DFT results

formula; space group; system; theory; calculated band gap [eV]; measured
Al2InSb3; Imm2, no. 44; -; HSE06@PBE; 1.49; -
PdLi2O2; Immm, no. 71; -; r²SCAN0; 4.17; -
Zr2HfPb3O9; P3m1, no. 156; +3% biaxial strain parallel to (0001); HSE06@PBE; 4.03; -
tetragonal WO3; P4/nmm, no. 129; -; PBE0@PBE; 2.83; WO3 (P21/c): band gap = 2.8 eV (approximate)
RbH; Fm-3m; on the lattice of KH; HSE03; 3.47; -
Pt4Sn3Si3; P-6m2; -; vdW-DF-C09; 0.00; -
Ge2CdZnO4; Cm, no. 8; -; HSEsol; 1.77; -
OsCaO2S; P4/mmm, no. 123; -; AM05; 0.00; -
GaAl2P3; C2221; -; PBE0@PBE; 2.90; -
Hf2Ge; I4/mcm; -1.5% biaxial strain in the (100) plane; DFT-PBE; 0.00; unstrained Hf2Ge (I4/mcm): band gap = 0 eV (metallic, no gap)
Sn2Cu3Ag3; Pm, no. 6; -; PBEsol+D3; 0.00; -
TlGeI3; R3m, no. 160; -0.8% [0001] uniaxial strain; DFT-PBEsol; 0.39; -